First-principles data

Compound & Symmetry & System & Theory & Remark & Calculated lowest direct band-gap energy E$_{dir}$ [eV] & experiment \\
\hline
orthorhombic TiO$_2$ & Pnma & - & r²SCANh & - & 4.492 & TiO2 (anatase, I41/amd): smallest direct gap = 3.5 eV \\
tetragonal PbAl$_2$HfO$_6$ & P4/mmm & - & HSE06@PBE & - & 4.119 & - \\
tetragonal LaYAl$_2$O$_6$ & I$\bar{4}$2m & - & optB86b-vdW & - & 3.713 & - \\
BiAsN2F2 & C2/c & +4.5% shear strain between [001] and [010] & PBE0@PBE & - & 3.890 & - \\
cubic LaAlO$_3$ & - & -1.5% biaxial strain in the (110) plane & HSE06@PBE & - & 5.147 & unstrained LaAlO3 (perovskite, R-3c): band gap = 5.6 eV \\
HgBr2 & P42/nmc & -1% biaxial strain in the (001) plane & HSE06@PBE & - & 2.417 & unstrained HgBr2 (Cmc21): band gap = 3.5 eV (end member of Hg(Br,I)2 series) \\
rhombohedral ordered Sc$_{0.5}$In$_{0.5}$N & R$\bar{3}$m & +2% biaxial strain in the (0001) plane, other dimensions held & r²SCANh & - & 3.052 & - \\
ε-FeSi & - & at 8 GPa & GW (G0W0 from PBE) & doubtful: the step to a band edge, which was taken from another method's bands, may not hold here & 0.203 & FeSi (P213) at ambient pressure: smallest direct gap = 0.08 eV (single crystal, 4.2 K, infrared reflectivity and THz spectroscopy) \\
monoclinic YScAlN$_3$ & Cm & - & PBEsol & - & 0.849 & - \\
trigonal GaAl$_2$N$_3$ & P3m1 & +3% uniaxial strain along [0001] & HSE06@PBE & - & 4.013 & GaAl2N3 (alloy, P63mc): band gap = 4.87 eV (film, optical transmittance and reflectance) \\
monoclinic YInAl$_2$N$_4$ & P2/m & - & PBEsol & - & 1.514 & - \\
trigonal CaZn$_2$As$_2$ & P$\bar{3}$m1 & - & LDA & - & 0.293 & - \\
cubic Li$_2$WO$_4$ & Fd$\bar{3}$m & -2.4% biaxial strain in the (001) plane & HSE06@PBE & - & 6.435 & - \\
tetragonal LuNaSSe & I4$_1$md & +1.5% uniaxial strain along [110], other dimensions held & PBE+D3 & - & 1.984 & - \\
zinc-blende GaAs & - & -1.5% biaxial strain in the (001) plane & RPBE & doubtful: the gap is so narrow that the bands may be crossed or inverted & 0.118 & unstrained GaAs (F-43m): band gap = 1.42 eV (300 K, bulk) \\
orthorhombic LiCH$_3$O$_3$ & Pna2$_1$ & -1.5% biaxial strain in the (001) plane & optB88-vdW & - & 5.219 & - \\
BaPbPI & Pmm2 & - & PBEsol+D3(BJ) & doubtful: the gap is so narrow that the bands may be crossed or inverted & 0.835 & - \\
tetragonal ordered W$_{0.75}$Mo$_{0.25}$O$_3$ & P4mm & - & PBEsol & doubtful: the gap is so narrow that the bands may be crossed or inverted & 0.132 & - \\
hexagonal LiIO$_3$ & P6$_3$ & - & r2SCAN & - & 3.920 & - \\
wurtzite BeS & P63mc & - & GW (G0W0 from LDA) & - & 6.760 & - \\
24R-SiC & - & - & mBJ & - & 3.817 & SiC (cubic, F-43m): smallest direct gap = 6.0 eV (300 K) \\
tetragonal SnCdO$_2$ & P4mm & on the lattice of SnZnO2 & PBE+D3(BJ) & - & 0.968 & - \\
LiZnSb & P63mc & +1.2% uniaxial strain along [010] & HSE06@PBE & - & 0.991 & - \\
PbFCl-type SrFCl & - & - & GW (G0W0 from PBE) & - & 8.669 & - \\